Relaxed structures from a DFT study of interstitial Mn in Te (P3121)

They can include metastable forms and reference structures, such as a clean host or a free molecule. Learned potentials proposed many of the starting structures, and made any amorphous part.

A periodic cell (MnTe117, charge +1, atomic moments summing to 3.8 μB), relaxed in r2SCAN+rVV10 with forces of up to 0.11 eV/Å left:
118
Lattice="11.1806 11.6192 5.9455 -11.1806 11.6192 -5.9455 -6.7084 11.6192 11.8911" pbc="T T T"
Te -9.991 11.62 -3.947
Te -5.081 8.713 -1.951
Te -9.568 16.542 -1.93
Te -5.05 16.543 -1.948
Te -7.391 12.664 -1.844
Te -5.065 6.672 0.028
Te -0.58 6.722 -0.002
Te -2.829 10.585 -0.001
Te -0.606 14.439 0.006
Te -9.564 14.48 0.037
Te -5.064 14.474 0.021
Te -11.752 18.33 -0.004
Te -7.289 18.343 0.005
Te -2.82 18.374 0
Te -0.564 22.225 -0.014
Te -7.33 10.565 0.058
Te -1.082 3.886 1.998
Te 3.444 3.95 2.018
Te -3.28 7.748 1.988
Te 1.219 7.738 1.97
Te -5.526 11.62 2.004
Te -1.032 11.613 1.97
Te 3.452 11.617 1.978
Te -12.247 15.507 1.995
Te -7.762 15.513 2.002
Te -3.276 15.521 1.976
Te 1.177 15.483 1.986
Te 3.414 19.24 2.034
Te -14.447 19.363 1.986
Te -9.973 19.366 1.985
Te -5.508 19.399 1.98
Te -1.031 19.398 1.975
Te -3.276 23.269 1.962
Te -0.565 8.767 3.945
Te -2.813 12.642 3.949
Te -5.08 16.585 3.923
Te -2.822 20.459 3.924
Te -5.058 24.287 3.948
Te -2.846 4.928 3.974
Te -5.07 8.775 3.966
Te 3.905 8.772 3.954
Te 1.661 12.628 3.959
Te -7.305 12.652 3.98
Te 6.125 12.669 3.953
Te -9.548 16.538 3.979
Te -0.603 16.543 3.953
Te 3.857 16.507 3.975
Te -11.768 20.398 3.964
Te -7.301 20.413 3.969
Te 1.649 20.363 3.972
Te -0.606 24.302 3.955
Te 1.67 10.545 5.932
Te -2.794 10.56 5.897
Te 6.136 10.598 5.925
Te -5.08 14.527 5.898
Te -0.591 14.471 5.914
Te 8.352 14.462 5.942
Te 1.625 18.309 5.949
Te -7.318 18.351 5.945
Te -2.875 18.369 5.908
Te -9.553 22.223 5.949
Te -5.063 22.226 5.932
Te -0.595 22.236 5.926
Te -7.292 26.087 5.947
Te 3.881 14.432 5.954
Te -9.541 14.466 5.951
Te -11.779 18.337 5.95
Te -14.031 22.114 6.027
Te -2.843 26.101 5.951
Mn -13.786 24.725 6.149
Te -0.937 11.566 7.826
Te -3.311 15.716 7.802
Te -5.533 11.603 7.874
Te 3.464 11.577 7.913
Te -7.756 15.512 7.919
Te 1.185 15.524 7.878
Te 5.653 15.494 7.927
Te -10.005 19.37 7.935
Te -5.54 19.413 7.926
Te -1.071 19.378 7.906
Te 3.41 19.357 7.928
Te -7.758 23.242 7.927
Te -3.279 23.254 7.917
Te 1.173 23.259 7.93
Te -5.515 27.111 7.927
Te -12.329 23.263 8.037
Te -9.885 27.195 8.027
Te -2.854 12.834 9.478
Te -5.05 16.686 9.818
Te -0.588 16.697 9.79
Te 1.682 12.622 9.875
Te -7.252 12.659 9.892
Te -9.529 16.524 9.906
Te 3.873 16.526 9.911
Te -7.319 20.418 9.923
Te -2.831 20.448 9.908
Te 1.624 20.413 9.889
Te -9.513 24.275 9.928
Te -5.058 24.269 9.907
Te -0.604 24.295 9.913
Te -7.317 28.131 9.918
Te -2.845 28.148 9.927
Te -5.038 32.006 9.925
Te -0.36 14.643 11.79
Te -5.018 14.564 11.853
Te 6.131 18.332 11.89
Te -2.788 18.381 11.872
Te 1.667 18.374 11.883
Te -5.047 22.21 11.887
Te -0.584 22.227 11.888
Te 3.846 22.18 11.878
Te -2.835 26.082 11.902
Te -5.07 29.925 11.9
Te -1.004 19.381 13.868
Te 3.45 19.384 13.87
Te 1.201 23.255 13.865
Te -1.051 27.114 13.881
Te 1.665 20.424 15.849

A periodic cell (MnTe117, charge +2, atomic moments summing to 4.5 μB), relaxed in r2SCAN+rVV10:
118
Lattice="11.1806 11.6192 5.9455 -11.1806 11.6192 -5.9455 -6.7084 11.6192 11.8911" pbc="T T T"
Te -10.056 11.637 -3.94
Te -5.052 8.708 -1.955
Te -5.074 16.551 -1.952
Te -7.339 12.628 -1.881
Te -9.659 16.58 -1.844
Te -5.052 6.67 0.028
Te -0.584 6.71 -0.007
Te -7.315 10.546 0.043
Te -2.829 10.568 0
Te -0.603 14.449 0.01
Te -5.068 14.467 0.02
Te -11.762 18.328 -0.01
Te -7.299 18.348 0.005
Te -2.829 18.356 0.005
Te -0.609 22.216 -0.009
Te -9.562 14.461 0.051
Te -1.125 3.897 2.024
Te 1.201 7.739 1.97
Te -3.271 7.751 1.991
Te -5.517 11.616 1.993
Te -1.034 11.61 1.968
Te 3.442 11.614 1.976
Te -12.251 15.502 2
Te -7.751 15.502 2.005
Te -3.281 15.503 1.987
Te 1.191 15.494 1.977
Te -9.94 19.342 1.976
Te -14.455 19.369 1.983
Te -5.497 19.36 1.983
Te -1.044 19.378 1.988
Te 3.426 19.378 1.993
Te -3.292 23.233 1.977
Te 3.39 4.048 2.055
Te -0.58 8.789 3.936
Te 3.89 8.778 3.948
Te -2.814 12.655 3.948
Te 1.647 12.66 3.945
Te -0.597 16.547 3.947
Te -2.896 4.938 3.993
Te -5.064 8.796 3.965
Te -7.318 12.659 3.955
Te 6.121 12.657 3.961
Te -9.545 16.52 3.982
Te -5.073 16.525 3.966
Te 3.872 16.518 3.965
Te -11.727 20.355 3.95
Te -7.297 20.383 3.963
Te -2.84 20.41 3.958
Te 1.635 20.419 3.968
Te -5.079 24.268 3.96
Te -0.642 24.31 3.976
Te -2.776 10.582 5.911
Te 1.653 10.576 5.926
Te 6.12 10.58 5.934
Te -5.085 14.433 5.926
Te -0.58 14.48 5.92
Te 3.875 14.451 5.941
Te 8.337 14.461 5.95
Te -7.312 18.317 5.943
Te -2.846 18.326 5.923
Te 1.644 18.342 5.931
Te -14.068 22.158 5.899
Te -9.539 22.216 5.943
Te -5.074 22.212 5.946
Te -0.601 22.233 5.94
Te -9.548 14.446 5.953
Te -11.764 18.319 5.951
Te -7.288 26.101 5.952
Te -2.86 26.091 5.962
Mn -13.82 25.005 6.464
Te -0.881 11.567 7.811
Te -5.572 11.593 7.886
Te 3.476 11.588 7.905
Te -7.76 15.489 7.921
Te -3.283 15.468 7.89
Te 1.205 15.545 7.874
Te 5.648 15.491 7.927
Te -9.972 19.351 7.931
Te -5.52 19.355 7.925
Te -1.056 19.377 7.903
Te 3.425 19.376 7.918
Te -7.756 23.24 7.922
Te -3.288 23.249 7.927
Te 1.178 23.253 7.929
Te -5.513 27.12 7.934
Te -12.254 23.256 7.99
Te -9.882 27.224 8.026
Te -2.81 12.56 9.728
Te -5.041 16.604 9.835
Te -0.584 16.714 9.784
Te 1.7 12.623 9.869
Te -7.298 12.667 9.901
Te -9.537 16.52 9.904
Te 3.875 16.544 9.913
Te -7.299 20.398 9.911
Te 1.635 20.434 9.889
Te -2.837 20.452 9.898
Te -9.544 24.256 9.913
Te -5.074 24.277 9.909
Te -0.607 24.295 9.914
Te -7.314 28.146 9.925
Te -2.848 28.156 9.929
Te -5.062 32.023 9.915
Te -0.297 14.653 11.777
Te -5.112 14.582 11.897
Te -2.795 18.39 11.862
Te 1.661 18.386 11.878
Te 6.117 18.351 11.894
Te -5.051 22.205 11.884
Te -0.593 22.22 11.885
Te 3.836 22.191 11.861
Te -2.829 26.08 11.897
Te -5.064 29.964 11.905
Te -1.017 19.39 13.861
Te 3.439 19.385 13.87
Te 1.191 23.244 13.869
Te -1.043 27.112 13.876
Te 1.65 20.419 15.856

A periodic cell (MnTe117, charge +1, atomic moments summing to 3.8 μB), relaxed in r2SCAN+rVV10:
118
Lattice="11.1806 11.6192 5.9455 -11.1806 11.6192 -5.9455 -6.7084 11.6192 11.8911" pbc="T T T"
Te -9.964 11.612 -3.965
Te -4.984 16.565 -2.161
Te -5.072 8.766 -1.982
Te -7.271 12.657 -1.969
Te -9.515 16.528 -2.003
Mn -2.923 15.07 -1.45
Te -5.062 6.695 -0.001
Te -0.585 6.685 0.005
Te -7.296 10.574 0.011
Te -0.525 14.43 0.049
Te -9.513 14.465 -0.003
Te -11.759 18.314 0.002
Te -7.288 18.342 -0.025
Te -2.81 18.346 0.018
Te -0.568 22.199 0.002
Te -2.809 10.449 0.099
Te -4.955 14.481 0.208
Te 3.426 3.837 1.959
Te -1.031 3.854 1.978
Te -3.278 7.75 1.994
Te 1.206 7.735 1.974
Te -5.531 11.532 2.034
Te -1.043 11.612 2.012
Te 3.432 11.623 1.972
Te -12.218 15.491 1.975
Te -7.775 15.518 1.998
Te -14.45 19.347 1.979
Te -5.507 19.347 1.968
Te -9.968 19.356 1.971
Te -1.011 19.364 1.99
Te 3.457 19.378 1.991
Te -3.247 23.211 1.962
Te 1.259 15.546 2.069
Te -3.213 15.534 2.177
Te 3.869 8.81 3.946
Te -11.77 20.401 3.947
Te -7.29 20.401 3.943
Te -5.044 24.271 3.933
Te -0.578 24.276 3.948
Te -2.818 4.897 3.959
Te -5.084 8.805 3.972
Te -0.58 8.768 3.96
Te -7.31 12.642 3.97
Te 6.123 12.645 3.957
Te -2.831 12.661 3.995
Te 1.648 12.664 3.957
Te -9.565 16.542 3.969
Te 3.892 16.527 3.955
Te -5.08 16.561 4.048
Te -0.54 16.556 4.016
Te -2.807 20.392 3.96
Te 1.658 20.417 3.963
Te 1.646 10.572 5.937
Te 6.137 10.564 5.936
Te 3.889 14.441 5.942
Te 8.365 14.441 5.943
Te -11.772 18.331 5.941
Te -7.312 18.334 5.948
Te -14.042 22.182 5.929
Te -9.513 22.169 5.901
Te -5.052 22.199 5.935
Te -0.572 22.213 5.938
Te -7.229 26.043 5.874
Te -2.815 26.059 5.944
Te -7.305 10.56 5.95
Te -2.82 10.561 5.953
Te -5.075 14.445 5.986
Te -0.577 14.443 5.966
Te -9.546 14.453 5.95
Te -2.799 18.328 5.962
Te 1.672 18.345 5.956
Te -9.963 27.162 7.641
Te -7.649 23.146 7.824
Te -5.516 11.591 7.923
Te -1.03 11.598 7.916
Te 3.458 11.598 7.901
Te -7.756 15.487 7.926
Te -3.275 15.482 7.939
Te 1.209 15.481 7.924
Te 5.69 15.474 7.905
Te -9.985 19.349 7.923
Te -5.499 19.342 7.92
Te -1.009 19.372 7.933
Te 3.459 19.373 7.925
Te -12.26 23.209 7.9
Te -3.247 23.228 7.92
Te 1.206 23.264 7.908
Te -5.45 27.037 7.851
Te -9.548 23.997 9.82
Te -7.299 12.649 9.903
Te -2.846 12.646 9.888
Te 1.662 12.633 9.871
Te -9.545 16.522 9.905
Te -5.07 16.524 9.91
Te -0.614 16.514 9.867
Te 3.907 16.54 9.878
Te -7.28 20.365 9.903
Te -2.823 20.412 9.888
Te 1.664 20.48 9.867
Te -5.048 24.245 9.888
Te -0.585 24.291 9.891
Te -7.229 28.119 9.878
Te -2.827 28.143 9.899
Te -5.068 32.009 9.891
Te -0.677 14.371 11.779
Te 1.645 18.4 11.823
Te -5.076 14.435 11.883
Te 6.139 18.321 11.89
Te -2.821 18.352 11.881
Te -5.053 22.189 11.888
Te -0.598 22.204 11.873
Te -2.825 26.073 11.89
Te -5.028 29.974 11.913
Te -1.055 19.452 13.828
Te 3.427 19.338 13.852
Te 1.192 23.214 13.868
Te -1.029 27.093 13.86
Te 1.66 20.4 15.843

A periodic cell (MnTe117, charge +1, atomic moments summing to 3.8 μB), relaxed in r2SCAN+rVV10 with forces of up to 0.11 eV/Å left:
118
Lattice="11.1806 11.6192 5.9455 -11.1806 11.6192 -5.9455 -6.7084 11.6192 11.8911" pbc="T T T"
Te -10.012 11.645 -3.942
Te -9.535 16.523 -2.003
Te -5.047 16.522 -1.987
Te -5.067 8.787 -1.945
Te -7.325 12.677 -1.881
Te -5.047 6.684 0.013
Te -0.591 6.698 -0.009
Te -2.815 10.569 0.021
Te -9.55 14.462 0.011
Te -5.04 14.459 0.018
Te -0.561 14.477 0.02
Te -11.738 18.311 -0.043
Te -7.3 18.335 -0.01
Te -2.806 18.344 -0.008
Te -0.575 22.214 0.001
Te -7.315 10.563 0.053
Te -9.879 19.287 1.884
Te 3.43 3.85 1.976
Te -1.029 3.86 1.965
Te -3.255 7.728 1.974
Te 1.221 7.724 1.958
Te -5.515 11.612 1.996
Te -1.028 11.608 1.975
Te 3.455 11.606 1.966
Te -12.212 15.486 1.979
Te -7.741 15.474 1.983
Te -3.248 15.503 1.987
Te 1.229 15.509 1.988
Te 3.407 19.282 2.039
Te -14.483 19.351 1.963
Te -5.482 19.355 1.972
Te -1.029 19.39 1.969
Te -3.278 23.248 1.977
Te -2.818 4.91 3.946
Te -5.067 8.779 3.945
Te -0.57 8.771 3.926
Te 3.895 8.782 3.925
Te -2.843 12.649 3.916
Te 1.669 12.673 3.928
Te -5.061 16.544 3.944
Te -0.575 16.597 3.929
Te -11.773 20.13 3.877
Te -7.286 20.369 3.937
Te -2.822 20.416 3.947
Te -7.307 12.649 3.971
Te 6.123 12.66 3.95
Te -9.519 16.501 3.962
Te 3.861 16.565 3.977
Te 1.631 20.387 3.975
Te -5.074 24.277 3.951
Te -0.626 24.289 3.971
Mn -11.854 22.818 4.519
Te -2.9 10.51 5.829
Te -7.312 10.559 5.945
Te 1.718 10.553 5.87
Te 6.124 10.583 5.939
Te 8.362 14.439 5.943
Te -5.061 14.484 5.937
Te -0.585 14.515 5.892
Te 3.896 14.457 5.947
Te -7.291 18.323 5.949
Te -2.837 18.329 5.931
Te 1.639 18.3 5.949
Te -5.063 22.204 5.947
Te -2.824 26.084 5.943
Te -9.529 14.44 5.956
Te -11.75 18.214 6.04
Te -9.459 22.174 5.998
Te -0.605 22.197 5.952
Te -7.261 26.104 5.97
Te -13.898 22.212 6.152
Te -1.008 11.659 7.638
Te 3.509 11.537 7.844
Te -5.515 11.584 7.906
Te -7.739 15.491 7.924
Te 1.198 15.466 7.914
Te 5.676 15.476 7.921
Te -3.3 15.587 7.881
Te -1.042 19.333 7.925
Te 3.433 19.334 7.924
Te -5.509 19.37 7.924
Te -3.262 23.22 7.916
Te 1.182 23.226 7.931
Te -9.957 27.109 7.937
Te -5.479 27.126 7.943
Te -9.987 19.357 7.965
Te -7.683 23.291 8.024
Te -12.175 23.27 8.134
Te -2.737 12.68 9.712
Te 1.733 12.612 9.88
Te -7.28 12.655 9.887
Te -9.526 16.517 9.91
Te -0.58 16.51 9.902
Te 3.885 16.523 9.894
Te -5.081 16.56 9.894
Te -7.292 20.412 9.903
Te -2.817 20.384 9.901
Te 1.65 20.392 9.902
Te -5.042 24.274 9.906
Te -0.599 24.271 9.909
Te -2.823 28.141 9.909
Te -7.281 28.17 9.912
Te -5.037 32.03 9.922
Te -9.491 24.304 9.964
Te -5.052 14.467 11.869
Te -0.574 14.455 11.914
Te -2.815 18.306 11.888
Te 1.671 18.325 11.896
Te 6.102 18.315 11.879
Te -5.05 22.188 11.89
Te -0.584 22.185 11.888
Te -2.82 26.077 11.899
Te -5.061 29.939 11.903
Te -1.017 19.336 13.85
Te 3.46 19.358 13.87
Te 1.199 23.228 13.864
Te -1.04 27.131 13.895
Te 1.66 20.407 15.833

A periodic cell (MnTe54, charge -1, atomic moments summing to 2.5 μB), relaxed in r2SCAN+rVV10:
55
Lattice="-13.4167 0 0 -6.7084 -11.6192 0 -6.7084 3.8731 11.8911" pbc="T T T"
Te -9.572 -8.912 0.042
Te -18.502 -8.819 0.011
Te -14.076 -8.78 0.024
Te -16.23 -4.919 0.007
Te -7.41 -5.05 0.056
Te -5.155 -1.253 0.093
Te -5.585 -3.887 1.938
Te -7.805 -7.835 1.999
Te -16.721 -7.675 1.958
Te -12.238 -7.729 1.979
Te -9.935 -3.863 1.978
Te -14.453 -3.838 1.994
Te -3.315 -0.07 2.001
Te -12.223 0.008 1.984
Te -7.733 0.052 1.983
Te -18.534 -6.536 3.811
Te -14.189 0.961 3.832
Te -9.569 -6.765 3.92
Te -13.994 -6.685 3.935
Te -16.296 -2.842 3.91
Te -11.745 -2.797 3.918
Te -7.331 -2.763 3.902
Te -9.522 1.102 3.907
Te -5.092 0.999 3.96
Te -18.661 -8.894 5.575
Te -9.683 -8.92 5.856
Te -14.011 -8.782 5.948
Te -16.315 -4.961 5.934
Te -11.775 -4.896 5.936
Te -7.359 -4.872 5.894
Te -14.147 -1.119 5.865
Te -9.533 -1.009 5.942
Te -5.122 -1.105 5.959
Te -21.324 -7.468 7.743
Te -12.177 -7.694 7.936
Te -18.944 -3.806 7.913
Te -14.514 -3.824 7.911
Te -10.014 -3.784 7.939
Te -16.647 0.045 7.914
Te -12.236 0.04 7.885
Te -16.65 -7.68 7.971
Te -7.722 0.052 7.951
Mn -19.063 -8.817 8.136
Te -13.978 1.205 9.764
Te -18.467 -6.802 9.949
Te -13.891 -6.658 9.904
Te -22.99 -6.62 9.927
Te -20.697 -2.81 9.874
Te -16.234 -2.832 9.893
Te -11.776 -2.81 9.919
Te -18.425 1.054 9.867
Te -9.483 1.081 9.914
Te -18.475 -1.04 11.889
Te -20.71 2.825 11.873
Te -16.254 2.862 11.874

A periodic cell (MnTe54, charge -1, atomic moments summing to 2.5 μB), relaxed in r2SCAN+rVV10 with forces of up to 0.14 eV/Å left:
55
Lattice="-13.4167 0 0 -6.7084 -11.6192 0 -6.7084 3.8731 11.8911" pbc="T T T"
Te -14.138 -8.956 0.012
Te -9.529 -8.763 0.019
Te -5.085 -8.763 0.004
Te -2.897 -4.88 0.036
Te -14.012 -1.044 0.015
Te -5.025 -0.939 0.027
Mn -7.968 -2.554 1.496
Te -16.725 -7.689 1.994
Te -12.29 -7.739 1.975
Te -7.742 -7.654 1.981
Te -14.458 -3.837 2.008
Te -12.136 0.004 1.983
Te -3.139 0.105 2.039
Te -10.162 -4.036 2.088
Te -7.568 0.126 2.112
Te -5.576 -3.643 2.194
Te -13.921 1.089 3.917
Te -9.518 1.053 3.944
Te -18.465 -6.68 3.968
Te -14.013 -6.7 3.955
Te -9.52 -6.707 3.96
Te -16.156 -2.773 3.998
Te -11.846 -2.808 4.021
Te -4.875 1.165 3.988
Te -7.333 -2.639 4.194
Te -22.992 -8.9 5.932
Te -18.493 -8.816 5.939
Te -14.009 -1.036 5.938
Te -14.018 -8.795 5.964
Te -16.259 -4.915 5.979
Te -11.822 -4.901 5.987
Te -18.501 -1.062 6.014
Te -9.616 -1.005 5.997
Te -20.833 -5.06 6.085
Te -16.665 -7.682 7.941
Te -21.185 -7.649 7.928
Te -12.192 0.102 7.894
Te -12.194 -7.715 7.959
Te -19.004 -3.833 7.956
Te -14.448 -3.806 7.961
Te -9.973 -3.769 7.964
Te -16.729 0.003 7.978
Te -7.71 0.052 7.99
Te -14.037 1.287 9.716
Te -22.932 -6.685 9.883
Te -13.958 -6.671 9.886
Te -18.41 -6.632 9.888
Te -20.826 -2.863 9.909
Te -16.268 -2.807 9.871
Te -11.761 -2.737 9.883
Te -18.626 0.89 9.889
Te -9.519 1.089 9.913
Te -18.731 -1.316 11.825
Te -14.046 -0.755 11.796
Te -16.437 2.555 11.823

A periodic cell (MnTe54, atomic moments summing to 4.4 μB), relaxed in r2SCAN+rVV10 with forces of up to 0.13 eV/Å left:
55
Lattice="-13.4167 0 0 -6.7084 -11.6192 0 -6.7084 3.8731 11.8911" pbc="T T T"
Te -14.019 -8.797 0.024
Te -9.548 -8.79 0.045
Te -11.782 -4.915 0.002
Te -7.36 -4.889 0.02
Te -9.521 -1.056 0.002
Te -5.103 -1.06 0.037
Te -7.729 -7.509 1.93
Te -9.928 -3.841 1.905
Te -12.323 0.072 1.866
Te -16.736 -7.675 1.989
Te -12.236 -7.705 1.995
Te -14.515 -3.866 1.953
Te -5.533 -3.777 1.969
Te -7.75 0.057 1.99
Te -3.268 0.092 1.971
Te -20.728 -10.317 3.832
Mn -13.821 -1.37 3.764
Te -18.463 -6.644 3.948
Te -9.494 -6.609 3.907
Te -7.271 -2.759 3.925
Te -9.524 1.071 3.943
Te -5.03 1.092 3.934
Te -13.992 -6.709 3.971
Te -16.219 -2.885 3.984
Te -11.577 -2.954 4.053
Te -22.925 -8.757 5.931
Te -18.61 -8.926 5.964
Te -14.036 -8.837 5.954
Te -7.316 -4.892 5.954
Te -18.47 -1.017 5.968
Te -9.51 -1.019 5.981
Te -16.353 -5.205 6.09
Te -11.782 -5.074 6.066
Te -14.134 -1.312 6.406
Te -16.798 -7.819 7.936
Te -21.167 -7.692 7.924
Te -12.255 -7.734 7.943
Te -18.96 -3.84 7.943
Te -12.238 0.086 7.949
Te -7.735 0.062 7.946
Te -14.559 -4.118 8.021
Te -9.986 -3.847 7.955
Te -16.731 0.083 7.981
Te -14.088 -6.648 9.849
Te -22.926 -6.655 9.877
Te -18.485 -6.677 9.912
Te -20.709 -2.767 9.884
Te -16.259 -2.847 9.909
Te -11.738 -2.722 9.864
Te -18.516 1.139 9.903
Te -9.556 1.129 9.86
Te -14.012 1.156 9.902
Te -7.425 2.79 11.833
Te -11.792 -4.834 11.88
Te -9.591 -1.048 11.867

A periodic cell (MnTe54, atomic moments summing to 4.4 μB), relaxed in r2SCAN+rVV10:
55
Lattice="-13.4167 0 0 -6.7084 -11.6192 0 -6.7084 3.8731 11.8911" pbc="T T T"
Te -9.535 -8.862 0.019
Te -14.004 -1.115 0.041
Te -9.546 -1.109 0
Te -5.05 -1.118 0.009
Te -18.528 -8.866 0.051
Te -14.055 -8.889 0.083
Te -16.298 -4.962 0.072
Te -11.706 -4.898 0.066
Te -5.455 -3.847 1.921
Te -12.232 -7.764 2.01
Te -7.765 -7.767 1.991
Te -16.677 -7.678 1.977
Te -9.949 -3.857 2.029
Te -14.412 -3.84 2.01
Te -12.185 0.011 2.001
Te -3.249 -0.001 1.981
Te -7.77 0.063 1.952
Te -7.247 -2.713 3.795
Te -9.594 -6.791 3.904
Te -18.426 -6.653 3.911
Te -14.004 -6.688 3.945
Te -16.183 -2.825 3.947
Te -13.966 1.035 3.935
Te -5.031 1.021 3.934
Te -9.513 1.156 3.859
Te -11.737 -2.874 3.97
Te -7.328 -4.846 5.747
Te -14.122 -8.958 5.947
Te -18.463 -8.784 5.93
Te -11.986 -5.191 5.88
Te -22.971 -8.868 5.95
Te -16.242 -4.923 5.969
Te -9.643 -1.217 5.966
Te -18.46 -1.081 5.951
Te -13.995 -1.086 5.954
Mn -7.907 -2.845 7.406
Te -12.31 -7.814 7.902
Te -21.19 -7.729 7.904
Te -16.698 -7.744 7.935
Te -16.678 0.021 7.941
Te -12.221 -0.011 7.937
Te -7.826 0.037 7.918
Te -10.251 -4.133 8.026
Te -14.443 -3.877 7.952
Te -18.945 -3.77 8.113
Te -22.95 -6.737 9.878
Te -18.454 -6.726 9.886
Te -13.992 -6.735 9.906
Te -16.135 -2.8 9.928
Te -9.576 1.041 9.928
Te -18.437 1.078 9.876
Te -13.985 1.059 9.854
Te -11.844 -2.834 9.994
Te -20.662 -2.715 10.139
Te -13.991 -1.107 11.861

A periodic cell (MnTe117, charge +2, atomic moments summing to 4.5 μB), relaxed in r2SCAN+rVV10:
118
Lattice="11.1806 11.6192 5.9455 -11.1806 11.6192 -5.9455 -6.7084 11.6192 11.8911" pbc="T T T"
Te -10.006 11.621 -3.944
Te -7.273 12.649 -1.978
Te -9.517 16.518 -2.003
Te -5.056 16.529 -1.993
Te -5.075 8.79 -1.934
Te -11.769 18.325 -0.052
Te -5.06 6.693 0.024
Te -0.575 6.703 0.011
Te -7.293 10.584 0.015
Te -2.816 10.591 0.015
Te -9.523 14.445 -0.011
Te -5.049 14.455 -0.002
Te -0.595 14.456 0.004
Te -7.3 18.327 -0.008
Te -2.849 18.335 0.003
Te -0.587 22.206 0.003
Te -9.88 19.279 1.858
Te -14.512 19.365 1.873
Te -1.014 3.861 1.977
Te 3.46 3.856 1.977
Te -3.269 7.744 1.979
Te 1.216 7.745 1.974
Te -5.495 11.612 1.987
Te -1.025 11.634 1.979
Te 3.461 11.643 1.99
Te -7.694 15.448 1.955
Te -12.149 15.499 1.955
Te -3.279 15.496 1.985
Te 1.179 15.486 2
Te -5.514 19.356 1.988
Te -1.118 19.382 2.014
Te -3.275 23.23 1.989
Te 3.34 19.331 2.101
Te -2.811 4.914 3.949
Te -5.081 8.782 3.938
Te -0.576 8.804 3.935
Te -2.824 12.684 3.945
Te -9.465 16.475 3.928
Te -11.562 20.427 3.903
Te 3.882 8.796 3.953
Te -7.295 12.645 3.964
Te 1.651 12.676 3.967
Te 6.131 12.654 3.965
Te -5.071 16.526 3.965
Te -0.623 16.541 3.972
Te 3.874 16.507 4.002
Te -7.293 20.401 3.97
Te -2.89 20.422 3.994
Te 1.537 20.472 4.048
Te -5.054 24.291 3.969
Te -0.606 24.297 3.962
Mn -13.918 19.438 5.044
Te -7.312 10.563 5.944
Te -2.826 10.593 5.914
Te 1.669 10.587 5.943
Te -5.068 14.443 5.949
Te -0.586 14.453 5.946
Te -7.293 26.074 5.949
Te 6.129 10.576 5.953
Te -9.504 14.442 5.95
Te 3.899 14.426 5.971
Te 8.365 14.437 5.952
Te -11.554 18.31 6.008
Te -7.28 18.337 5.961
Te -2.844 18.327 5.963
Te 1.611 18.345 5.978
Te -5.056 22.223 5.966
Te -0.592 22.209 5.959
Te -13.988 22.286 5.994
Te -9.465 22.259 5.989
Te -2.797 26.097 5.953
Te -5.521 11.606 7.918
Te -1.023 11.589 7.901
Te 3.453 11.604 7.929
Te -7.728 15.483 7.935
Te -3.277 15.461 7.935
Te 1.196 15.483 7.925
Te 5.691 15.477 7.932
Te -5.494 19.361 7.934
Te -1.056 19.364 7.939
Te 3.418 19.365 7.934
Te -3.263 23.246 7.945
Te 1.212 23.239 7.934
Te -9.979 27.113 7.921
Te -5.518 27.111 7.916
Te -12.141 23.242 7.975
Te -7.693 23.27 7.957
Te -9.882 19.445 8.053
Te -5.106 32.063 9.833
Te -7.302 12.661 9.908
Te -2.801 12.671 9.864
Te 1.671 12.673 9.907
Te -9.512 16.522 9.923
Te -5.058 16.521 9.916
Te -0.595 16.536 9.904
Te 3.883 16.536 9.898
Te -7.285 20.414 9.921
Te -2.834 20.409 9.924
Te 1.622 20.415 9.903
Te -9.528 24.291 9.923
Te -5.045 24.3 9.927
Te -0.576 24.275 9.913
Te -7.301 28.146 9.903
Te -2.799 28.125 9.881
Te 6.052 18.279 11.821
Te -5.041 14.449 11.894
Te -0.572 14.459 11.89
Te -2.824 18.323 11.897
Te 1.597 18.319 11.869
Te -5.039 22.228 11.906
Te -0.586 22.202 11.894
Te -2.789 26.095 11.926
Te -5.127 29.881 11.968
Te 3.372 19.331 13.847
Te -1.043 19.36 13.874
Te 1.203 23.235 13.871
Te -1.012 27.133 13.903
Te 1.63 20.409 15.845

A periodic cell (MnTe54, charge +2, atomic moments summing to 4.5 μB), relaxed in r2SCAN+rVV10 with forces of up to 0.30 eV/Å left:
55
Lattice="-13.4167 0 0 -6.7084 -11.6192 0 -6.7084 3.8731 11.8911" pbc="T T T"
Te -9.589 -8.801 0.03
Te -7.347 -4.962 0.024
Te -5.084 -1.042 0.028
Te -18.474 -8.883 0.136
Te -14.024 -8.795 0.059
Te -16.183 -4.884 0.132
Te -11.786 -4.892 0.061
Te -9.522 -1.089 0.063
Te -13.969 -0.961 0.057
Te -16.683 -7.698 2.038
Te -12.204 -7.697 2.011
Te -7.799 -7.731 2.013
Te -9.956 -3.855 2.024
Te -5.532 -3.874 1.988
Te -3.308 0.041 2.015
Te -12.227 0.078 2.044
Te -7.717 0.069 2.006
Te -14.405 -3.778 2.055
Te -7.256 -2.846 3.944
Te -9.515 1.213 3.879
Te -9.535 -6.695 3.971
Te -18.492 -6.649 3.964
Te -13.971 -6.619 3.952
Te -16.262 -2.784 3.97
Te -11.707 -2.782 3.979
Te -14.052 1.083 3.967
Te -5.068 1.093 3.961
Te -9.444 -0.962 5.82
Te -18.498 -8.742 5.946
Te -11.848 -4.922 5.932
Te -14.162 -1.115 5.879
Te -22.985 -8.811 5.978
Te -13.996 -8.689 5.969
Te -20.759 -4.933 5.985
Te -16.315 -4.913 5.976
Te -5.093 -1.024 5.978
Te -14.555 -3.832 7.941
Te -12.463 0.116 7.858
Te -7.638 0.069 7.926
Te -21.181 -7.745 7.96
Te -16.725 -7.701 7.952
Te -12.206 -7.667 7.964
Te -10.024 -3.967 7.969
Te -18.961 -3.853 7.954
Te -16.728 0.035 7.969
Mn -10.073 -1.217 8.558
Te -18.483 -6.678 9.902
Te -13.979 -6.634 9.918
Te -20.693 -2.821 9.938
Te -16.285 -2.802 9.918
Te -18.457 1.086 9.937
Te -22.906 -6.761 9.954
Te -11.848 -2.925 9.974
Te -14.087 1.069 9.982
Te -9.495 1.097 9.982
